Calculated properties

Compound & Space group & System & Functional & Remark & Result & experiment \\
\hline
TiMoN2 & R-3m & - & GGA-PBEsol & doubtful: it includes the strain energy of another functional's geometry & formation energy per atom -1.2 eV per atom & - \\
V₂MoRu & Fm3̄m, #225 & 6 GPa & GGA-PBEsol & - & lowest zone-centre optic mode frequency (negative when imaginary) 213.0 cm-1 & - \\
Li₂ZrWO₆ & R3, #146 & - & r²SCAN & - & computed minimum direct band gap 3.681 eV & - \\
Cu2SnS3 & Cc & +1.2% biaxial strain in the (001) plane & GGA-PBE & - & atomic volume 21 Å3/atom & unstrained Cu2SnS3 (Cc): volume 20.11 Å³/atom (diffraction) \\
Co₉HgTlPb & I4mm, #107 & - & GGA-PBE & - & formation energy per atom 0.5 eV per atom & - \\
Si₂GeSn & P3m1, #156 & +0.8% equibiaxial strain in (112̄0) & SevenNet-l3i5 (machine-learned potential) & - & E(ε) − E(0) 1.072 meV per atom; avg. in-plane stress (+ = tension) 0.864 GPa & - \\
ScInN₂ & R3̄m, #166 & - & PBEsol+SOC & - & computed minimum direct band gap 2.266 eV & - \\
HfZr₂VO₈ & Amm2, #38 & - & GGA-PBEsol & doubtful & D(E) averaged from about 0.4 eV below to about 0.4 eV above E_F 0.180 states/eV per atom; spin polarization ratio near the Fermi energy 99.63 % & - \\
TiLi & P4/nmm & - & r²SCAN & - & atomic volume 19 Å3/atom & - \\
MnCuAs & Pmm2 & - & GGA-PBE & - & computed band-gap energy 0.0 eV & - \\
fcc Pt & - & - & GFN1-xTB (tight binding) & - & elastic stiffness coefficient c11 198.6 GPa; elastic stiffness coefficient c12 187.5 GPa; elastic stiffness coefficient c44 -14.83 GPa & C11 346.7 GPa (cubic, single crystal), C12 250.7 GPa (single crystal, 300 K), C44 76.5 GPa (single crystal, 300 K) \\
Mo₃Cr₃Si₂ & R32, #155 & - & LDA (VWN) & - & D(E) averaged from about 0.2 eV below to about 0.2 eV above E_F 0.644 states/eV per atom & - \\